First-principles data

Compound  Space group  System  Functional  Remark  Result  experiment
HfNbWC3  P3m1  -  MACE-MPA-0 (machine-learned potential)  without LO-TO splitting  ω_max(Γ) 607 cm^-1  -
ZnMnOTe  P3m1, #156  (0001) plane strained biaxially by +2%  r²SCAN  -  net spin moment 1.25 μB/atom  -
InBi₃SeSTe₄  -  2D form  PBE+D3  -  calculated minimum direct energy gap 0.999 eV  -
Cd₄Se₂STe  Pmm2, #25  uniaxially strained by -3% along [100]  r²SCAN  -  distance from Se to its farthest first-shell neighbor 2.671 angstrom; average lateral strain 1.053 %  -
PdCoPt  P3m1, #156  lattice parameters set to FeCoPd values  GGA-PBE  -  near-Fermi-level density of states (DOS, window half-width ≈ 0.2 eV) 1.024 states/eV per atom; Fermi velocity averaged over the Fermi surface 3.831 10⁵ m/s; spin polarization near the Fermi level -60.06 %; highest spin moment of any atom 1.922 μB  -
LiNaSb₂Se₄  Pmm2, #25  uniaxially strained by +1% along [001]  PET-OMAD-S (machine-learned potential)  -  strain energy 0.285 meV/atom; uniaxial stress (tension positive) 0.378 GPa  -
ordered MoSe₁.₅Te₀.₅  P3m1, #156  (0001) plane strained biaxially by +0.8%  rev-vdW-DF2  -  strain along the (0001) plane normal -0.408 %  -
CdPbTe₂  P6̄m2, #187  external pressure of 1.5 GPa  rev-vdW-DF2  -  near-Fermi-level density of states (DOS, window half-width ≈ 0.2 eV) 0.425 states/eV per atom  -
ordered Ga₀.₂Al₀.₈As  Imm2, #44  -  LDA  -  distance from Al to its farthest first-shell neighbor 2.444 angstrom  -
Ni₃Co₃Fe₂  P4̄m2, #115  (001) plane strained biaxially by +1%  r²SCAN  -  net spin moment 1.58 μB/atom  -
Cu₃Mn  Cmmm, #65  uniaxially strained by -1.5% along [010]  SevenNet-0 (machine-learned potential)  not the ground state  mean atomic volume 12.4 A^3/atom  -
Cd₄SSeTe₂  P3m1, #156  -  HSE  -  calculated minimum direct energy gap 0.731 eV  -
pyrite-type NiS2  Pa-3  +2% biaxial strain in the (001) plane  GGA-PBEsol  -  near-Fermi-level density of states (DOS, window half-width ≈ 0.4 eV) 0.700 states/eV per atom; strain energy 5.897 meV/atom; direction-averaged in-plane stress σ_ip (positive for tension) 3.416 GPa  -
hexagonal boron nitride  -  uniaxially strained by -1.6% along [11̄00]  rVV10  -  strain energy 6.146 meV/atom; uniaxial stress (tension positive) -13.46 GPa  -
Sn₂Au₇Rb₄  R3̄m, #166  uniaxially strained by +0.75% along [0001]  PET-OMat-S (machine-learned potential)  -  mean atomic volume 31.9 A^3/atom  unstrained Sn2Au7Rb4 (R-3m): volume 29.88 Å³/atom (diffraction)
cubic barium difluoride  -  -  HSE06@PBE  -  calculated band gap 8.65 eV  band gap 10.5 eV
Ti₂SnSr₃O₉  P4/mmm, #123  -  PBE+U  -  mean atomic volume 13.0 A^3/atom  -
Pb2SnTiO6  Amm2  -0.5% biaxial strain in the (001) plane  r2SCAN+rVV10  -  calculated band gap 2.67 eV  -
B2 cobalt monoaluminide  -  -  LDA (VWN)  -  near-Fermi-level density of states (DOS, window half-width ≈ 0.2 eV) 0.505 states/eV per atom; Fermi velocity averaged over the Fermi surface 3.106 10⁵ m/s  -
ordered PtS₀.₅Se₁.₅  Pm, #6  -  LDA  doubtful: it includes the strain energy of another functional's geometry  total-energy difference E − E(ordered P21/m) 0.900 meV/atom  -
ScSi₂TaO₈  I4̄m2, #119  uniaxially strained by +2% along [001]  optB86b-vdW  -  calculated minimum direct energy gap 3.794 eV  -
germanium(IV) oxide (GeO₂)  C2/c, #15  (001) plane strained biaxially by -0.5%  GGA-PBEsol  -  distance from O to its farthest first-shell neighbor 1.758 angstrom; strain along the (001) plane normal -0.010 %  -
GaIn₂AlAs₄  P4̄2m, #111  uniaxially strained by -0.8% along [001]  PBEsol+D3(BJ)  -  calculated band gap 0.25 eV  -
PbNb₃  Pm3̄m, #221  -  PET-OMAD-S (machine-learned potential)  -  mean atomic volume 18.7 A^3/atom  PbNb3 (Pm-3n): volume 18.30 Å³/atom (diffraction)